Computed values

CrWO4 in C2/m by r2SCAN → bulk modulus 256 GPa
cubic IrBiTe in P213, temperature: 300 by derived from AMSET without the carriers' screening of phonons (r²SCAN's bands fitted to HSE06's, with spin-orbit coupling), and from the phonons' Boltzmann equation (r²SCAN+rVV10) → peak figure of merit with holes at 600 K for the lattice scaled from 300 K 0.45
Tl2SiTe3 in Pnma by vdW-DF-cx → density 7.05 g/cm³, energy above competing phases 36 meV/atom
α-lanthanum metaborate, temperature: 300 by HSE06 → lattice thermal conductivity along c at 300 K by the Boltzmann equation in HSE06 2.78 W/(m K)
monoclinic MoNbO4 in P2/c by r²SCAN+U → calculated Kane energy of the transition across the least direct gap 0.08 eV, calculated height of the onset of absorption above the band gap 0.30 eV, birefringence at 589 nm 0.186, refractive index at 589 nm 2.76
In2Al2SnTe4 in P-4 by r²SCAN+rVV10 → net moment 0.00 μB/atom
Na5Cu3Ti4O12 in C2/m by r²SCANh → static permittivity 19.2
WMoSe4 in P-6m2 by HSE06 → calculated band gap 1.38 eV; vs expt.: Mo0.5W0.5Se2 (monolayer, P63/mmc): optical gap = 1.57 eV (monolayer, 300 K, photoluminescence)
tetragonal ordered Sr0.5Ca0.5N2 in P4/mmm by r2SCAN → density 3.57 g/cm³, energy above competing phases 27 meV/atom, cohesive energy 4.46 eV/atom, states at Fermi level 0.06 per eV per atom
rhombohedral Be4CuN3 in R-3m by r²SCAN+rVV10 → energy of formation -0.95 eV/atom
C17H50Br in P1 by r²SCAN+rVV10 (remark: the magnetic order is undecided) → net moment 0.01 μB/atom
tetragonal scheelite bismuth vanadate by r²SCAN+U → density 7.05 g/cm³, energy above competing phases -57 meV/atom; vs expt.: BiVO4 (pucherite, Pbcn): density = 6.57 g/cm³ (calculated from X-ray cell)
rhombohedral Y2CSe in R-3m, (10-14) surface plane by r2SCAN → ionization energy 3.78 eV
orthorhombic Ta3CaO6 in Immm by r2SCAN → net moment 0.00 μB/atom
orthorhombic La2Ge3Te5Se5 in Pmn21, wavelength: 633, thickness: 10 by r2SCAN → least plasma energy over polarisations 0.03 eV, ratio of the second-greatest to the greatest of the three principal plasma energies 0.90, reflectance at 633 nm 34 %, plasmonic quality −ε1/ε2 at 633 nm 0.00, lightness L* 66, redness a* 0.00
rhombohedral Ga2HgS2 in R-3m by r²SCAN+rVV10 → bulk modulus 30 GPa